DFT results

Q: What does r2SCAN meta-GGA give for GaCd2LiS4 [No. 121] ((001)-plane biaxial strain: -1.5%)?
A: The theoretical E_g (direct) is 2.475 eV.

Task: estimate the r2SCAN+rVV10 result for CaSr2Sb2 [No. 36] (remark: doubtful: it includes the strain energy of another functional's geometry).
Answer: E_form -1.21 eV/atom

Q: What does HSE06 hybrid DFT give for AgLuBaSe3 [No. 63]?
A: The density is 6.823 g/cm³, the average nearest-neighbor distance is 2.760 angstrom, the unit cell dimension a is 4.237 angstrom, the unit cell dimension b is 14.18 angstrom, the unit-cell parameter c is 10.65 angstrom and the mean Lu-site bond distance (CN = 6) is 2.887 angstrom.

Q: What does PET-OMAD-S (machine-learned potential) give for ZrNbAs [I4/mmm] (+1.6% biaxial strain in the (001) plane, other dimensions held)?
A: The energy difference ΔE with respect to the unstrained lattice is 9.002 meV per atom and the mean in-plane stress σ_∥ (positive = tensile) is 4.864 GPa.

Task: estimate the optB88-vdW result for IrMo2 [No. 187].
Answer: E_form -0.01 eV/atom

Task: estimate the WC result for KNaCu2Se2 [P-3m1] (remark: doubtful: the gap is so narrow that the bands may be inverted).
Answer: effective mass of electrons 0.06 m₀

Task: estimate the r2SCAN meta-GGA result for Pd3Nb [No. 69].
Answer: cell volume per atom 15.3 Å^3/atom
Measurements on Pd3Nb (I4/mmm) find a volume of 14.90 Å³/atom (diffraction).

Task: estimate the PET-OMat-S (machine-learned potential) result for CdAg2SiSSe3 [No. 8].
Answer: cell volume per atom 25.5 Å^3/atom

Q: What does r2SCAN meta-GGA give for YFrTe2 [No. 194] (same cell size and shape as FrScTe2)?
A: The theoretical E_g (direct) is 1.897 eV.

Task: estimate the DFT (PBEsol) result for ordered Cd0.75Zn0.25Se0.75Te0.25 [No. 8] (at a pressure of 1.5 GPa).
Answer: lowest optical-branch frequency at the BZ center (negative for an imaginary mode) 24.51 cm-1

Q: What does r2SCAN meta-GGA give for Mg3PdIr2 [No. 65] (remark: without LO-TO splitting)?
A: The highest-frequency Γ mode without LO–TO splitting is 331 cm-1.

Task: estimate the DFT (PBEsol) result for In2SrO4 [No. 62] (remark: without LO-TO splitting).
Answer: highest-frequency Γ mode without LO–TO splitting 587 cm-1

Q: What does v2-sregTM give for VTaHf2C4 [No. 65]?
A: The near-Fermi-level density of states (DOS, window half-width ≈ 0.2 eV) is 0.408 states/eV per atom.

Task: estimate the r2SCAN+D3(BJ) result for As2Se3 [C2/m] (+3% uniaxial strain along [100], other dimensions held).
Answer: lowest optical-branch frequency at the BZ center (negative for an imaginary mode) 43.37 cm-1

Q: What does r2SCAN meta-GGA give for In5As2Sb3 [Imm2] (-1.5% biaxial strain in the (001) plane) (remark: without LO-TO splitting)?
A: The highest-frequency Γ mode without LO–TO splitting is 214 cm-1.

Task: estimate the HISS result for Ga2ZnO4 [No. 74].
Answer: VRH shear modulus G 97.54 GPa, Hill-averaged Young's modulus 255.4 GPa, ν (Hill average) 0.309, isotropic aggregate V_P 7.476 km s⁻¹, S-wave velocity of the polycrystalline material 3.927 km s⁻¹ and elastic Debye temperature θ_D 605.2 K
Measurements on Ga2ZnO4 (Fd-3m) find a Young's modulus of 227 GPa (polycrystal).